Computed values

| formula | space group | system | experiment | functional | remark | result |
|---|---|---|---|---|---|---|
| cubic SrLa2O4 | #227 | - | - | r2SCAN+rVV10 | - | energy separation to the next conduction band at the CBM 0.17 eV; closest approach in energy of the top valence band to the next lower band around the VBM 0.00 eV; effective hole mass mh* along the direction of smallest mass 4.20 m_e; mh* along the heaviest direction 4.20 m_e; splitting between the spin-up and spin-down valence band maxima 0.00 eV; separation ΔE between the top valence band and the next lower band at the hole band edge 0.00 eV |
| trigonal InGaSiTeSe | #156 | neutral missing selenium atom, Se-rich | - | r2SCAN | - | formation enthalpy 2.47 eV |
| monoclinic ZnNiTe3O8 | #5 | - | - | r2SCAN+U | - | mass density 5.61 g/cc; energy relative to competing phases 1 meV per atom |
| Fe6CoSi | R-3m | (11-20) surface | - | r2SCAN | - | surface energy per unit area 2.43 J/m² |
| orthorhombic BiCd2VO6 | #36 | - | - | r2SCAN | - | formation energy per atom -1.81 eV per atom |
| tetragonal FePd6In | #123 | - | - | r2SCAN | - | maximum local moment m_max 3.58 μB; Js 0.44 T; magnitude of the spin polarisation of the Fermi-level density of states 29 %; energy by which FM order is favored over the best competing order 38 meV per magnetic atom |
| Pd3Ag5 | Cmmm | - | - | r2SCAN | - | net magnetic moment μ 0.00 μ_B/atom |
| tetragonal Sr2OS | #129 | - | - | r2SCAN+rVV10 | - | mass density 3.97 g/cc; energy relative to competing phases 141 meV per atom; cohesive energy per atom 5.08 eV per atom |
| Ba2In2O5 | Ima2 | - | optical gap 2.94 eV (at an unstated temperature, by diffuse reflectance spectroscopy, on a polycrystal) | r2SCAN | - | calculated smallest valence-to-conduction band separation at the same k-point 1.41 eV |
| orthorhombic V11Ge8 (1 0 0) surface | #62 | - | - | r2SCAN | on (100), next to V | r2SCAN H2* dissociation barrier 0.23 eV; r2SCAN energy of H2 fragments coadsorbed on neighboring sites -1.32 eV; H2 dissociation TS energy (r2SCAN) -0.28 eV |
| monoclinic CdZnTe2 | #12 | - | - | r2SCAN | - | formation energy per atom -0.32 eV per atom |
| tetragonal Fe2Pt | #141 | - | - | r2SCAN | - | average energy of a set of vacancies 1.50 eV |
| tetragonal MgBe7Cd8Sn16P32 | #81 | - | - | r2SCANh | - | net magnetic moment μ 0.00 μ_B/atom |
| orthorhombic B32PN31 | #44 | - | - | HSE06+D3 | - | net magnetic moment μ 0.00 μ_B/atom |
| cubic La3GeCl3 | #214 | - | - | r2SCAN+rVV10 | - | formation energy per atom -2.03 eV per atom |
| hexagonal Ti3SnC2 (0001) surface | #194 | - | - | LDA | - | surface energy per unit area 2.03 J/m² |
| LaPt5 | P6/mmm | - | volume 18.42 Å³/atom (diffraction) | r2SCAN | - | average volume per atom 18.7 A^3/atom |
| triclinic Ba7W16SbO48 | #1 | - | - | r2SCAN+U | - | shear modulus 29 GPa; modulus of elasticity 78 GPa |
| trigonal BiAl72O72N23 | #156 | - | - | r2SCAN | - | calculated Eg 2.20 eV |
| cubic ZnO2 | #205 | - | - | HSE06 | - | average volume per atom 9.7 A^3/atom |
| Er5Rh2O12 | C2/m | neutral O vacancy | - | r2SCAN | 4f moments left out | vacancy-induced change in total magnetic moment -2 μB |
| tetragonal CaGaN | #129 | - | volume 16.05 Å³/atom (diffraction) | r2SCAN | - | average volume per atom 15.9 A^3/atom |
| rhombohedral Zr4C3N | #166 | - | - | r2SCAN+rVV10 | - | formation energy per atom -1.32 eV per atom |
| monoclinic RhAlGe | #11 | - | - | r2SCAN | - | net magnetic moment μ 0.00 μ_B/atom |
| monoclinic Sc3Te2Se2 | #12 | - | - | r2SCAN | - | net magnetic moment μ 0.00 μ_B/atom |
| triclinic Ca3Mn2Ir2O12 | #1 | - | - | r2SCAN | - | shear modulus 88 GPa; modulus of elasticity 225 GPa |
| monoclinic Ba2Ag2Te3 | #12 | neutral missing silver atom | - | r2SCAN | - | vacancy-induced change in total magnetic moment 0.00 μB |
| CuPt-ordered GaAlAs2 | - | - | - | r2SCAN | - | electronic dielectric permittivity εel (r2SCAN meta-GGA) 9.79 |
| orthorhombic TbNiSi2 | #63 | - | volume 16.24 Å³/atom (diffraction) | r2SCAN | - | average volume per atom 16.2 A^3/atom |
| trigonal TiTaN (01-11) surface | #156 | - | - | r2SCAN | on the TaN side of (01−11), next to Ta | r2SCAN H2O* dissociation barrier 0.17 eV; H2O dissociation TS energy (r2SCAN) -0.636 eV |
| tetragonal Rb3Na(O2)4 | #121 | - | - | r2SCAN+rVV10 | - | net magnetic moment μ 0.00 μ_B/atom |
| orthorhombic Y3CuSn2 | #62 | - | - | r2SCAN+rVV10 | - | shear modulus 44 GPa; modulus of elasticity 108 GPa |